- VNb3C2N2 (space group P3m1, #156): BEEF-vdW volume 10.8 Å³/atom
- Ta2W3C2N3 (space group Amm2, #38), -4.5% biaxial strain in the (010) plane, other dimensions held: DFT (r2SCAN) electronic DOS in a window of about ±0.2 eV centered on the Fermi energy 0.166 states/eV per atom, strain energy 150.1 meV per atom, mean biaxial stress (tension positive) -55.49 GPa
- hexagonal Fe3Ge, -2.4% biaxial strain in the (0001) plane: MS2 magnetic moment 1.61 Bohr magnetons per atom [experiment: unstrained Fe3Ge (P63/mmc): net moment = 1.5 μB/atom (by magnetisation measurements)]
- Hg2SiTe4 (space group I-42m, #121): DFT-PBEsol ΘD (elastic) 141.7 K
- BaAgZn2 (space group R-3m): HISS electronic DOS in a window of about ±0.2 eV centered on the Fermi energy 0.471 states/eV per atom, ⟨vF⟩ 6.954 10⁵ m/s
- In4Ga2Te3Se3 (space group P3m1, #156): mBEEF electron band mass 0.14 mₑ
- Cu2CdGeS4 (space group Aem2, #39): PET-MAD-S 1.6 (machine-learned potential) volume 19.8 Å³/atom [experiment: Cu2CdGeS4 (Pmn21): volume = 19.85 Å³/atom (diffraction)]
- AgSb2Br12 (space group P-1, #2): rVV10 lowest optical phonon frequency at Γ (imaginary shown as negative) 27.65 cm-1
- monoclinic NiWO4, at 2 GPa: hybrid DFT (HSE06) largest on-site spin moment 1.724 μ_B [experiment: NiWO4 (P2/c) at ambient pressure: ordered moment = 2.25 μB (single crystal, for Ni, single-crystal neutron diffraction)]
- Ni2Ru (space group P2/m, #10): DFT-PBEsol electronic DOS in a window of about ±0.2 eV centered on the Fermi energy 1.581 states/eV per atom, spin polarisation near the Fermi level -7.91 %, largest on-site spin moment 0.191 μ_B
- La5ZnPb3 (space group P63/mcm, #193), +1.6% biaxial strain in the (0001) plane: PET-OMAD-S (machine-learned potential) strain energy 4.425 meV per atom, mean biaxial stress (tension positive) 1.419 GPa
- La2Pd4Si4ON (space group P4/mmm): DFT-PBEsol electronic DOS in a window of about ±0.4 eV centered on the Fermi energy 0.405 states/eV per atom
- Ti3MoCN (space group Amm2, #38): vdW-DF2 electronic DOS in a window of about ±0.2 eV centered on the Fermi energy 0.537 states/eV per atom
- Ca6AlSnO2 (space group Fm-3m): PET-OMat-S (machine-learned potential) isotropic aggregate VP 5.762 km/s, transverse acoustic velocity vT in polycrystalline form 3.515 km/s, ΘD (elastic) 407.8 K
- C6H16ClN (space group P31c, #159), at 1 GPa: r2SCAN+D3(BJ) (remark: without LO-TO splitting) highest Γ-point phonon frequency 3145 cm-1
- Y4Ag4Se3STe4 (space group Pm, #6), +5.4% shear strain between [001] and [010]: MN12-SX computed smallest direct gap 2.271 eV
- Cd2Hg2Te3S (space group P1, #1): Stillinger-Weber (force field) volume 31.4 Å³/atom
- SrLa2PbO6 (space group R-3, #148): DFT (r2SCAN) electron band mass 0.65 mₑ
- LaCeCu2Ge2 (space group P-6m2, #187), on the lattice of LaCeCu2Si2: HSE12s magnetic moment 0.17 Bohr magnetons per atom
- HfMo2N2 (space group Immm, #71): hybrid DFT (HSE06) volume 11.8 Å³/atom
- LaPtAs (space group I41md, #109): BEEF-vdW formation energy -1.26 eV/atom
- Zr6PtAl2 (space group P-62m): DFT-PBEsol volume 20.4 Å³/atom
- Ti4AuZn3 (space group P4/mmm): DFT-PBEsol lowest optical phonon frequency at Γ (imaginary shown as negative) 65.90 cm-1
- Ba2BiNbO6 (space group C2/m): DFT-PBEsol unit-cell edge length a 10.38 Å, cell length b 6.002 Å, unit-cell parameter c 6.084 Å, theoretical density 7.212 g/cm^3, nearest-neighbor distance averaged over all atoms 2.159 Å, cell angle beta (conventional cell) 125.2 °
- MnFe3 (space group P2/m, #10): MEAM (force field) B0 160 GPa
- ZrSnTe4 (space group Cmc21, #36), +2.25% uniaxial strain along [010]: HSE06+D3 computed smallest direct gap 0.860 eV
- AgGaSe2 (space group R-3m, #166): WC electronic DOS in a window of about ±0.2 eV centered on the Fermi energy 0.079 states/eV per atom
- IrF4 (space group Fdd2, #43): DFT (LDA) (remark: doubtful: the smearing may have much effect on the result) largest on-site spin moment 0.686 μ_B
- HfZr5C6 (space group C2/m, #12), +2.25% biaxial strain in the (100) plane: DFT (LDA) computed Eg 0.00 eV
- AgCuAu3Sn3 (space group P3m1, #156), +3% biaxial strain in the (10-10) plane, other dimensions held: DFT (r2SCAN) (remark: doubtful) strain energy 20.68 meV per atom
- WNb2S4Se2 (space group P-6m2): rev-vdW-DF2 volume 20.1 Å³/atom
- Nb3Mo7 (space group C2/m, #12): DFT-PBEsol volume 15.9 Å³/atom